DFT results

Task: estimate the G0W0 from r²SCAN result for CaFe2O4-type strontium yttrium oxide.
Answer: calculated QP gap at the G0W0 level 6.07 eV
When it is measured, the band gap is 6.1 eV (vacuum-ultraviolet reflectance).

Task: estimate the G0W0 from r²SCAN result for MgGa2GeN4 (space group Pmn21).
Answer: calculated QP gap at the G0W0 level 3.99 eV